DFT results

Q: What does SOGGA give for Ga2In4Se3Te3 [Cm]?
A: The theoretical smallest direct gap is 0.332 eV.

Q: What does PET-OMat-S (machine-learned potential) give for NbPtGe (niobium platinum germanide) [Pnma]?
A: The volume is 16.3 Å³ per atom.

Q: What does DD-RSH-CAM give for AlCrGaInO6 [R3]?
A: The largest spin moment on one atom is 2.644 μB.

Q: What does RS-DDH give for Au_Y (site 4 of 4) in Ba3Y4O9 (barium yttrium oxide) [R3] (x_Au = 6.25%) (remark: doubtful)?
A: The theoretical widest gap near the Fermi level is 3.172 eV.
Experimentally, undoped Ba3Y4O9 (R3) has a band gap of 5.59 eV (powder, diffuse reflectance).

Q: What does r2SCAN+D3(BJ) give for Li2H8AsPC2O6 [P21]?
A: The energy of mixing from LiH4PCO3 and LiH4AsCO3 in the P21/c structure is 0.655 meV/atom.

Q: What does PBEsol+DMFT give for Ag2CuAlSe4 (silver copper aluminum selenide) [I-4]?
A: The largest lasting moment of a d shell in the paramagnet is 0.024 μB and the largest instantaneous moment of a d shell is 0.402 μB.

Task: estimate the r²SCAN result for a neutral Au-on-As antisite in SrAuAs [P-6m2] (24-atom cell).
Answer: density of states within about 0.4 eV of the Fermi level 0.260 states/eV per atom

Q: What does GGA-PBEsol give for RbKC2 [Pnma]?
A: The mean electron effective mass is 1.26 electron masses.

Q: What does HSE06+D3(BJ) give for Se_Te (site 3 of 8) in HfZr2PtTe8 (hafnium zirconium platinum telluride) [P3m1] (site fraction 1/32)?
A: The substitution energy is -0.62 eV.

Q: What does TASK give for θ-aluminum oxide [C2/m]?
A: The theoretical widest gap near the Fermi level is 7.167 eV and the theoretical gap between filled and empty levels is 7.167 eV.
In the lab, it shows a band gap of 7.4 eV (θ).

Task: estimate the HSE result for Ag2PbBr4 [C2/m].
Answer: theoretical band gap 3.42 eV

Task: estimate the HSE result for the (010) surface of Cu2Se3Si [Cc] (film 5.8 angstroms in thickness).
Answer: ionization potential 5.89 eV